Crystal & Symmetry & Case & Functional & Remark & Calculated smallest direct gap [eV] & experiment \\
\hline
Zn$_{6}$S$_{3}$SeTe$_{2}$ & P3m1 & +1.6% biaxial (0001) strain at constant perpendicular cell length & HSE06@PBE & - & 1.240 & - \\
rock-salt magnesium sulfide & Fm$\bar{3}$m & under uniaxial strain of -0.5% in the [001] direction & HSEsol & - & 4.869 & - \\
InAl$_{2}$Sb$_{3}$ & P3m1 & - & GW (G0W0@PBE) & - & 0.959 & - \\
Na$_{2}$ClF & P4/mmm & - & GW (G0W0@PBE) & - & 8.732 & - \\
In2TeS & Ima2 & +2.25% shear strain between [100] and [010] & PBE & doubtful: the gap is so narrow that the bands may be crossed or inverted & 0.067 & - \\
cubic BAs & F-43m & -2.4% biaxial strain in the (001) plane, other dimensions held & HSE06@PBE & - & 3.992 & unstrained BAs (F-43m): smallest direct gap = 4.12 eV (298 K, ellipsometry) \\
ScAlN$_{2}$ & Cm & at the lattice parameters of InAlN$_{2}$ & PBE & - & 3.371 & - \\
TiSi2O6 & C222 & - & HSE06 & - & 5.957 & - \\
InTe & P63/mmc & -0.8% uniaxial strain along [11-20] & LDA & doubtful: the gap is so narrow that the bands may be crossed or inverted & 0.165 & InTe (P63/mmc): band gap = 1.8 eV (film, 2 layers, scanning tunnelling spectroscopy) \\
GeSe & - & sheet & HSE06 & - & 1.566 & - \\
AlN & P63/mmc & - & GW (G0W0@PBE) & - & 6.535 & AlN (F-43m): smallest direct gap = 5.93 eV (film, spectroscopic ellipsometry) \\
GaAlN$_{2}$ & R3m & - & GW (G0W0@PBE) & - & 3.856 & - \\
B1 rubidium bromide & - & - & PBEsol & - & 4.146 & band gap = 7.2 eV \\
LuCuNCl & P3m1 & - & PBEsol & - & 2.074 & - \\
Pb$_{2}$TiSnO$_{6}$ & Pmm2 & shear strain of +3.38% between the [100] and [001] directions & LDA & - & 1.992 & - \\
Mg$_{4}$HfSnSi$_{2}$N$_{8}$ & P1 & - & r2SCAN & - & 3.178 & - \\
zinc chloride & P4$_{2}$/mnm & - & HSE06@PBE & - & 4.345 & - \\
HgZnSn$_{2}$O$_{6}$ & R3 & - & optB88-vdW & - & 0.610 & - \\
rutile SnO2 & P42/mnm & +2% biaxial strain in the (001) plane & GLLB-SC & - & 2.405 & unstrained SnO2 (tetragonal, P42/mnm): band gap = 3.6 eV \\
HfSiO4 & P21/m & - & r2SCAN & - & 5.303 & - \\
alpha-quartz silica & - & +2.4% (0001) biaxial strain & HSE06@PBE & - & 7.856 & unstrained SiO2 (P42/mnm): optical gap = 8.75 eV (single crystal, 290 K, optical absorption threshold) \\
GeCO4 & C2 & on the lattice of SiCO4 & HSE06@PBE & - & 6.230 & - \\
Mg$_{2}$OsH$_{6}$ & Fm$\bar{3}$m & -1.5% (111) biaxial strain & revPBE & - & 3.398 & - \\
wurtzite lithium fluoride & - & - & HSE06@PBE & - & 9.849 & LiF (Fm-3m): band gap = 13.6 eV (direct) \\